Simulation summary

[DFT (PBEsol)] PtSe2, two-dimensional structure, on the lattice of PtS2 (remark: without LO-TO splitting): highest-frequency Γ mode without LO–TO splitting = 241 cm^-1
[HSE03] Sc2S2Se (P-3m1): theoretical lowest direct bandgap = 2.121 eV
[DFT (LDA)] PbCdSe2 (P3m1): formation energy from the elements = -0.36 eV/atom
[DFT (PBEsol)] Ti3Ta3Al2C4 (P-3m1): average volume per atom = 12.7 Å³ per atom
[LAK] MgLa2SiO6 (P4/mmm): me* = 0.57 m0
[DFT (LDA)] Ge3SiO8 (C2): orientationally averaged effective hole mass (harmonic average) = 2.861 m0
[rigid-ion Morse (force field)] ScAlO3 (R3), R3 order with 50% unlike pairs: average volume per atom = 10.1 Å³ per atom; vs experiment: ScAlO3 (Pnma): volume = 9.30 Å³/atom (293 K, diffraction)
[revPBE] Cs3Bi2 (C2/c), -0.5% uniaxial strain along [100]: theoretical E_gap = 0.00 eV
[rSCAN] ScCu2InO4 (C2/m) (remark: doubtful): orientationally averaged effective hole mass (harmonic average) = 3.522 m0
[DFT (PBEsol)] Au2In (P63/mmc): formation energy from the elements = -0.11 eV/atom
[HSEsol] AgGaSSe, two-dimensional structure: theoretical E_gap = 0.00 eV
[DFT (PBEsol)] ZrSiC2 (P3m1): average volume per atom = 13.2 Å³ per atom
[AM05] TaNbRu2 (P4/mmm): N(E) within ~0.2 eV of EF = 0.850 states/eV per atom, average Fermi velocity = 4.145 10⁵ m/s
[DFT (PBE)] magnesite (MgCO3), +3% biaxial strain in the (0001) plane, other dimensions held: nearest-neighbor distance averaged over all atoms = 1.480 Å, distance from carbon to the closest atom in its first coordination shell = 1.304 Å, d_max from C to its first coordination shell = 1.304 Å
[optB88-vdW] TiMo2ReTe8 (P-6m2) (remark: doubtful: it includes the strain energy of another functional's geometry): formation energy from the elements = -0.22 eV/atom
[DFT (PBE)] BaGaGeH (P3m1), +1.5% biaxial strain in the (11-20) plane: a = 4.417 Å, lattice parameter c = 5.308 Å, mass density = 5.252 g cm⁻³, lattice strain perpendicular to the (11-20) planes = -0.578 %; vs experiment: unstrained BaGaGeH (P3m1): a = 4.334, c = 5.189 Å (diffraction)